Calculated properties

HfPt12Sn3(114) in P4/mmm, tetragonal | RPBE | RPBE adsorption energy of H -0.56 eV | RPBE adsorption energy of S -1.68 eV | difference in energy of adsorption (H minus S) at the GGA-RPBE level 1.12 eV
beta-lithium phosphate | DFT (r2SCAN) | self-trapped hole level depth 2.66 eV | EST (hole) 0.95 eV
ZnPtF6 in R-3, rhombohedral | r²SCAN+rVV10 | E_f -1.98 eV atom⁻¹
Sc8CoCu2 in C2/m, monoclinic | DFT (r2SCAN) | calculated energy gap 0.00 eV
Ti4AlC2 in Cmcm | DFT (r2SCAN) | elongation of the Wulff polyhedron 1.05 | Wulff shape flatness 1.006 | fraction of the Wulff shape covered by the predominant {hkl} family 44 % | weighted surface energy of the Wulff shape 2.13 J m⁻² | formation energy E_f of 5 nm NPs -0.479 eV atom⁻¹ | particle sphericity from the Wulff construction 0.91
KDyS2 in P63/mmc | DFT (r2SCAN) | B0 47 GPa
Y4AlSe2 in R-3m, rhombohedral | DFT (r2SCAN) | E_f -1.22 eV atom⁻¹
TiGe in P213 | r²SCAN+rVV10 | net magnetization 0.00 Bohr magnetons per atom
Co8NbRh15S32 in Cm | DFT (r2SCAN) | net magnetization 0.03 Bohr magnetons per atom
Ga7AlO12(110) in P-1, triclinic | DFT (r2SCAN) | E_surf 0.71 J m⁻²
Zr8Ga4CN3 in P-3m1, (10-12) surface | DFT (r2SCAN) | E_surf 1.82 J m⁻²
La5B2 in C2/c, monoclinic, without spin polarization | DFT (r2SCAN) | E_f 0.04 eV atom⁻¹
LiHf27Zr26N54 in P-1, triclinic | DFT (r2SCAN) | E_f -1.92 eV atom⁻¹
Ta3O8 in Pmc21, orthorhombic | hybrid DFT (HSE06) (remark: the magnetic order is undecided) | net magnetization 0.00 Bohr magnetons per atom
TiPd7Pb2 in I4/mmm | DFT (r2SCAN) | atomic volume 17.2 Å3/atom
Sm3TmO6(21-34) in R-3, rhombohedral | HSE06, as a correction to r²SCAN (remark: about 0.3 eV less on a face of like energy; 4f levels left out) | electron affinity χ calculated with HSE06 0.23 eV | HSE06 ionisation potential (IP) for the lowest-energy facet 5.84 eV
RhPtBe2(331) in Fm-3m, cubic | DFT (r2SCAN) | E_surf 2.76 J m⁻²
CdIn2GeN4 in I-42m, tetragonal, v_N^×, N-rich conditions | DFT (r2SCAN) | energy of formation 0.92 eV
CdZnSi2P4 in I-4, tetragonal | hybrid DFT (HSE06) | calculated smallest valence-to-conduction band separation at the same k-point 2.13 eV
Ca2VPt7P3 in I-4m2 | DFT (r2SCAN) | density ρ 12.12 g/cc | energy relative to competing phases -14 meV atom⁻¹ | E_coh per atom 5.46 eV atom⁻¹ | electronic DOS g(EF) 0.39 per eV per atom
chalcopyrite copper gallium telluride in I-42d, tetragonal | hybrid DFT (HSE06) | calculated energy gap 1.39 eV; vs measured: band gap = 1.23 eV (chalcopyrite)
UAl5 in Cmmm, orthorhombic | DFT (r2SCAN) | E_f -0.12 eV atom⁻¹
Mg2Rh5SiB2 in P4/mbm, (110) surface | DFT (r2SCAN) | E_surf 2.03 J m⁻²
YMn4Si2 in Cmmm | DFT (r2SCAN) | shear modulus μ 80 GPa | tensile modulus 188 GPa
scandium tantalate (ScTaO4) in C2/m, monoclinic, v_Ta^×, Ta-rich conditions | DFT (r2SCAN) | energy of formation 14.50 eV
HoNiGe3(131) in Cmmm, orthorhombic, without spin polarization | DFT (r2SCAN) | E_surf 1.09 J m⁻²
lithium cuprate (Li2CuO2) in Immm, orthorhombic | r²SCAN+U | E_f -1.61 eV atom⁻¹; vs measured: formation enthalpy = -780.6 kJ/mol (powder, 298 K, HCl solution calorimetry at room temperature)
SrCu2Al3(10-10) in P6/mmm, hexagonal | the study of adsorption in HSE06 (starting from r²SCAN's structures) | S adsorption energy (HSE06) -2.226 eV
CdHf2N3(102) in Pnma, orthorhombic | DFT (r2SCAN) | E_vac − EF 2.83 eV
Sb24BAs7S48 in Cm, monoclinic | r²SCAN+D4 | E_f -0.26 eV atom⁻¹
Ca3Sc4O9 in R3, rhombohedral | DFT (r2SCAN) | net magnetization 0.00 Bohr magnetons per atom
SmCoGa4 in Cmcm, orthorhombic | the RPA on formation and cohesion (on r²SCAN's orbitals) (remark: from ferromagnetic hcp Co) | ΔEf^RPA -0.55 eV atom⁻¹